Computed values

Formula & Symmetry & System & Method & Remark & Calculated band gap [eV] & experiment \\
\hline
Hf2CN (110) & P4/nmm, tetragonal & 11.4 Å thick & mBEEF & - & 0.00 & - \\
MnAu4Ag (101) & P4/mmm, tetragonal & 6.3 Å thick & r2SCAN & not the ground state & 0.00 & - \\
Ti2NSb & P63/mmc & (10-10) surface, 13.9 Å film & HSE06 & - & 0.00 & - \\
SnGeTe2S2 & C2, monoclinic & - & LDA & - & 0.21 & - \\
Cu2Al5 & I4/mmm & - & HSE06 & - & 0.00 & - \\
MgAl2Se4 & R-3m, rhombohedral & atomically thin sheet, 1 monolayer & HSE03+SOC & - & 1.97 & - \\
TiTaZnC & - & (11-20) surface slab, thickness: approx. 9 Å, indexing: ordered cell & MS-B86bl & - & 0.00 & - \\
CaNi3Sb2 (100) & C2/m, monoclinic & 21.3 Å thick & TASK & - & 0.00 & - \\
La3AuO6 & P2/m, monoclinic & - & HSE06 & - & 3.31 & - \\
Pb5SnS6 & P2/m & (110) surface, 3.6 Å film & LDA & - & 0.33 & - \\
NbWB (001) & Cmcm, orthorhombic & 4.7 Å thick & PBEsol+DMFT & - & 0.00 & - \\
lithium cadmium borate (LiCdBO3) & P-1, triclinic & - & HSEsol & - & 4.12 & - \\
MgZrCo2 & Fm-3m & (110) surface, 6.5 Å film & r2SCAN & - & 0.00 & - \\
MoPd5 (010) & Cmmm, orthorhombic & 17.4 Å thick & PBEsol & - & 0.00 & - \\
BaY2NiO5 (100) & Immm, orthorhombic & 5.6 Å thick & PBEsol & not the ground state; doubtful: two programs disagree under PBEsol & 0.36 & bulk BaY2NiO5 (Immm): band gap 2.3 eV (photoemission and inverse photoemission) \\
calcium nitride (Ca3N2) & P-3m1, trigonal & (11-20) surface plane, 9.6 Å thick & HSEsol & - & 1.34 & bulk Ca3N2 (α, anti-bixbyite, Ia-3): band gap 1.55 eV \\
Sr3Pd2Ge4 & - & (110) surface slab, ~8 Å thick, indexed on the ordered crystal's axes, outermost Pd replaced by Ni & HSE06 & - & 0.00 & - \\
YZr2Ga (110) & Cmcm, orthorhombic & 12.5 Å thick & HSE12s & - & 0.00 & - \\
HfZrAg & I4mm & (110) surface, 11.3 Å film & PBEsol & - & 0.00 & - \\
PtNb2Te6 & C2/m, monoclinic & - & HSE06 & - & 0.00 & - \\
Rb2MgCl2Br2 (100) & I4/mmm, tetragonal & 7.5 Å thick & r2SCAN & - & 4.39 & - \\
YIr2B2 (010) & Fddd, orthorhombic & 4.6 Å thick & HSE06 & - & 0.00 & - \\
MgCdSSe & P4/mmm, tetragonal & - & HSEsol+SOC & - & 0.39 & - \\
WRu2Ga (110) & P4/mmm, tetragonal & 8.4 Å thick & PBEsol & - & 0.00 & - \\
LaPd4Sn2 & P42/mnm & (001) surface, 10.6 Å film & HISS & - & 0.00 & - \\
MnP-type platinum silicide (110) & - & 9.1 Å thick & r2SCAN+SOC & - & 0.00 & bulk PtSi (B31, Pnma): band gap 0 eV (a metal, no gap) \\
Hf2As (10-10) & P-62m, hexagonal & 6.2 Å thick & HSE12 & - & 0.00 & - \\
MgSc4Zr (110) & P4/mmm, tetragonal & 11.3 Å thick & r2SCAN & - & 0.00 & - \\
Mn8P2Sb5As & Cm, monoclinic & - & PBEsol+DMFT & - & 0.00 & - \\
Pd6NiIn5 & Immm & (001) surface, 12.9 Å film & r2SCAN+rVV10 & - & 0.00 & - \\
La2RuFeSi4 (010) & Amm2, orthorhombic & 10.5 Å thick & HSE06 & - & 0.00 & - \\
TaIrZn2 (110) & F-43m, cubic & 10.9 Å thick & HSE06 & - & 0.00 & - \\